First-principles data

DFT-PBE predicts that CoMnZr₁₂Te₄ (space group No. 189) ((0001) biaxial strain, ε = +1%) has an average DOS within approximately ±0.4 eV of the Fermi level of 0.789 states/eV per atom.

DFT-PBE gives SiGe (space group Pmma) (+0.5% biaxial strain in the (001) plane) (remark: without LO-TO splitting) a highest optical phonon frequency at Γ of 463 cm^-1. Measurements on Si0.5Ge0.5 (diamond-type random alloy, Fd-3m) find a highest zone-centre phonon of 490 cm⁻¹ (film, 300 K, Raman scattering).

DFT-PBEsol gives ScInN₂ (space group No. 156) a lowest q = 0 optical phonon frequency ν_opt (minus sign if imaginary) of 121.6 cm^-1 and an average high-frequency dielectric constant of 6.929.

PBE+U gives Ni₃Mn₄YO₁₂ (space group No. 204) a ΔEf of -1.90 eV atom⁻¹.

PET-OMAD-S (machine-learned potential) predicts that Ti₃TaSi₄ (space group No. 47) has a lowest q = 0 optical phonon frequency ν_opt (minus sign if imaginary) of -43.30 cm^-1.

vdW-DF-cx predicts that Mo₃WS₈ (space group No. 44) (remark: doubtful) has an electron band mass of 0.57 m_e.

DFT-r2SCAN predicts that Ni₃CoSiGe₃ (space group No. 6) has a ΔEf of -0.28 eV atom⁻¹.

PET-OMat-S (machine-learned potential) predicts that Zn₂Ti (space group No. 139) has a V/N of 15.2 Å³/atom. Measurements on Zn2Ti (P63/mmc) find a volume of 15.19 Å³/atom (diffraction).